Computed values

| Crystal | Symmetry | Theory | Result | measured |
|---|---|---|---|---|
| C12H24CdCl6N4O2 | P-1, #2 | r²SCAN+rVV10 | calculated band gap 2.95 eV | - |
| AsTe3 | R-3m, #166 | r²SCAN+rVV10 | ε2^inter(3 eV) 1.4; ε2^inter(5 eV) 0.81 | - |
| Tl3YCl6 | C2, #5 | r²SCAN+rVV10 | Y–Cl nearest-neighbor distance 2.64 Å; Tl–Cl nearest-neighbor distance 3.08 Å | - |
| RbBeScTe3 | Cmcm, #63 | r²SCAN+rVV10 | hole effective mass along the a axis 0.15 m₀; hole effective mass along c 0.95 m₀; hole effective mass along b 2.8 m₀ | - |
| GaRhF6 | R-3 | r²SCAN | ΔHf -2.33 eV atom⁻¹ | - |
| CaWB3 | P21/m, #11 | r²SCAN | DOS at EF with SOC 0.24 per eV per atom; cohesive energy including spin-orbit coupling 6.05 eV atom⁻¹ | - |
| LaScGa3 | Cmcm, #63 | r²SCAN | CIELAB lightness L* 74; a* coordinate in CIELAB color space 2; b* coordinate in CIELAB colour space 1; C* value in CIELAB color space 3 | - |
| CrMo2Te4Se2 | R3m, #160 | r²SCAN+rVV10 | elastic stiffness constant C11 126 GPa; elastic stiffness constant C12 30.4 GPa; elastic stiffness constant C13 18.3 GPa; elastic stiffness constant C33 48.3 GPa; elastic stiffness constant C44 15.2 GPa; elastic stiffness constant C14 1.4 GPa | - |
| Ca3Ag2Zn9 | Immm, #71 | r²SCAN | reflectance at 450 nm 65 %; reflectance at 550 nm 71 %; reflectance at 633 nm 76 %; reflectance at 650 nm 76 % | - |
| C4H5N9Zn | P21/c | r²SCAN+SOC | spin-splitting energy ΔE (VB) 0.00 meV; spin-splitting coefficient αVB 0.00 eV Å; conduction-band spin splitting 0.00 meV; CB spin-splitting coefficient α 0.00 eV Å | - |
| KPaSe2S | P4/mmm, #123 | r²SCAN+rVV10 | valence-band separation Ev1 − Ev2 0.11 eV | - |
| Fe3PdN | Pm-3m, #221 | r²SCAN+SOC | magnetic polarization J (spin only) 1.80 T | - |
| CsCe2AgS5 | I4/mcm, #140 | r²SCAN+SOC | spin-splitting energy ΔE (VB) 0.00 meV; spin-splitting coefficient αVB 0.00 eV Å; conduction-band spin splitting 0.00 meV; CB spin-splitting coefficient α 0.00 eV Å | - |
| B11 TiAg | P4/nmm | r²SCAN | ΔHf -0.03 eV atom⁻¹ | formation enthalpy = -3.199 kJ/mol (powder, direct synthesis calorimetry) |
| NaPbCrCl6 | P-31c | r²SCAN+U+rVV10 shifted to the HSE06 gap | ordinary-ray index of refraction at a wavelength of 589 nm 2.00; refractive index along the c axis at 589 nm 1.92 | - |
| Sc2PdCu | Fm-3m, #225 | r²SCAN | ε2^inter(0.5 eV) 43; ε2^inter(0.75 eV) 14; ε2^inter(1 eV) 8.8; ε2^inter(1.25 eV) 7.9; ε2^inter(1.5 eV) 6.2; ε2^inter(2 eV) 4.9 | - |
| Cu5Au6Ga | P2/m | r²SCAN | elastic stiffness constant C11 203 GPa; elastic stiffness constant C12 149 GPa; elastic stiffness constant C13 99.3 GPa; elastic stiffness constant C22 177 GPa; elastic stiffness constant C23 140 GPa; elastic stiffness constant C33 214 GPa | - |
| CsPb2HgBr8 | P-1, #2 | r²SCAN+rVV10 | DOS at the Fermi level 0.041 per eV per atom | - |
| MgRhAl4 | Pmma | r²SCAN | ε2^inter(3 eV) 16; ε2^inter(5 eV) 5.9 | - |
| BaLaSn | I4/mmm, #139 | r²SCAN | 5p-projected electron count per Ba site in the occupied bands 6.0; normalized first moment of the occupied Ba 5p projected density of states about EF -14.10 eV; 5d-projected electron count per La site in the occupied bands 2.2; normalized first moment of the occupied La 5d projected density of states about EF -1.17 eV; 4f-projected electron count per La site in the occupied bands 0.1; normalized first moment of the occupied La 4f projected density of states about EF -0.70 eV | - |
| La2Ga2Ge | Cmcm | r²SCAN | ΔHf -0.87 eV atom⁻¹ | - |
| BaSrNbO4 | I4mm, #107 | r²SCAN | net magnetization 0.00 μB/atom | - |
| SrMgZn2Ga2 | P-3m1, #164 | r²SCAN | CIELAB lightness L* 81; a* coordinate in CIELAB color space -1; b* coordinate in CIELAB colour space -4; C* value in CIELAB color space 4 | - |
| ZrNi6Sn | P4/mmm, #123 | r²SCAN | absorption cross section per unit volume of a small sphere in water from 400 to 700 nm 15 μm²/μm³; absorption cross section per unit volume of a small sphere in water from 700 to 1350 nm 2.7 μm²/μm³ | - |
| YIr2Si4 | Pnma, #62 | r²SCAN | ε2^inter(3 eV) 15; ε2^inter(5 eV) 11 | - |
| TiCo6Al | P4/mmm, #123 | r²SCAN | ΔHf -0.16 eV atom⁻¹ | - |
| Ba2CuAs2 | C2/m, #12 | r²SCAN+rVV10 | ε2^inter(3 eV) 9.9; ε2^inter(5 eV) 7.9 | - |
| CoMn2Te4 | Fd-3m, #227 | r²SCAN | zz component of the Co electric-field-gradient tensor in its principal axis system 0.00 ×10²¹ V/m²; zz component of the Mn electric-field-gradient tensor in its principal axis system 0.47 ×10²¹ V/m²; ηQ(Mn) 0.00; Mn quadrupolar coupling magnitude 3.78 MHz; maximum manganese nuclear quadrupole resonance (NQR) frequency 1.13 MHz; zz component of the Te electric-field-gradient tensor in its principal axis system -4.25 ×10²¹ V/m² | - |
| Zr3Al | Pmmn, #59 | r²SCAN | real part ε1 of the complex permittivity for 633 nm light 1.8; imaginary dielectric function ε2(633 nm) 26 | - |
| HgNpSnBr6 | P312 | r²SCAN+rVV10 | Bader partial charge averaged over Hg sites 0.06 e; Bader partial charge averaged over Np sites 2.10 e; Bader partial charge averaged over Sn sites 1.22 e; Bader partial charge averaged over Br sites -0.56 e | - |
| Mg5Ag4Sn | P4/mmm, #123 | r²SCAN | absorption cross section per unit volume of a small sphere in water from 400 to 700 nm 12 μm²/μm³; absorption cross section per unit volume of a small sphere in water from 700 to 1350 nm 1.8 μm²/μm³ | - |
| C7H6ClN5Zn | P21/c, #14 | HSE | calculated band gap 5.21 eV | - |